Calculated properties

r2SCAN predicts that potassium triniobate (KNb₃O₈) (Cmcm, no. 63) has an atomic volume of 15.1 Å³ per atom. In the lab, KNb3O8 (Cmcm) shows a volume of 14.91 Å³/atom (diffraction).
r2SCAN predicts that YIr₂O₆ (P3̄1m, no. 162) has an atomic volume of 12.5 Å³ per atom.
HSE06 predicts that LiNiNbO₄ (P4₁22, no. 91) has an atomic volume of 11.0 Å³ per atom.
r2SCAN predicts that Al₁₁S₁₆ (P4̄m2, no. 115) has an atomic volume of 18.3 Å³ per atom.
r²SCANh gives CuHg₂BS₄ (I4̄, no. 82) an atomic volume of 19.1 Å³ per atom.
HSE06 predicts that ordered InAs₀.₂₅P₀.₇₅ (P4̄3m, no. 215) has an atomic volume of 26.4 Å³ per atom.
r2SCAN gives Cu6GeWS8 (F-43m) an atomic volume of 18.9 Å³ per atom. Measurements on Cu6GeWS8 (P63mc) find a volume of 18.98 Å³/atom (diffraction).
r2SCAN predicts that Mn₂Fe₃ (C2/c, no. 15) has an atomic volume of 13.3 Å³ per atom.